Calculations on hafnium silicate (HfSiO$_4$) (No. 186) with HSE yield a calculated band gap of 6.4 eV. When HfSiO4 (amorphous) is measured, the band gap is 6.0 eV.
Calculations on Zr2FeLiO6 (No. 146) with HSE yield a calculated band gap of 3.9 eV.
With HSE06+D3(BJ), we obtain for TaPt$_2$S$_3$Se$_3$ (No. 156) (-1.6% uniaxial deformation along [1$\bar{1}$00]) a calculated band gap of 0.0 eV.
Calculations on RbPS$_3$ (No. 71) with HSE yield a calculated band gap of 3.0 eV.
Calculations on K2CaCdBi2 (P-4m2) with HSE yield a calculated band gap of 0.7 eV.
With HISS+SOC, we obtain for Ca$_3$Ta$_2$O$_8$ (No. 12) (in the Ca$_3$V$_2$O$_8$ lattice) a calculated band gap of 6.6 eV.
Calculations on LiLa$_2$AuO$_2$Se$_2$ (No. 115) ((001)-plane biaxial strain: +0.8%) with vdW-DF-C09 yield a calculated band gap of 1.3 eV.
With r²SCAN, we obtain for copper scandium oxide (CuScO$_2$) (No. 12) a calculated band gap of 2.5 eV. When CuScO2 (phase not stated) is measured, the optical gap is 3.3 eV.
Calculations on Ba$_4$P$_2$IBr (No. 10) with LC-ωPBE yield a calculated band gap of 6.4 eV.
Calculations on SrBeSbH (P3m1) (+3% uniaxial strain along [0001], other dimensions held) with HSE yield a calculated band gap of 1.9 eV.
With HSE, we obtain for RbScSbH (No. 156) a calculated band gap of 2.5 eV.
Calculations on copper aluminum disulfide (CuAlS$_2$) (No. 115) (under 9 GPa pressure) with r²SCAN yield a calculated band gap of 2.0 eV. Experimentally, CuAlS2 (I-42d) at ambient pressure has a band gap of 3.49 eV (300 K, optical).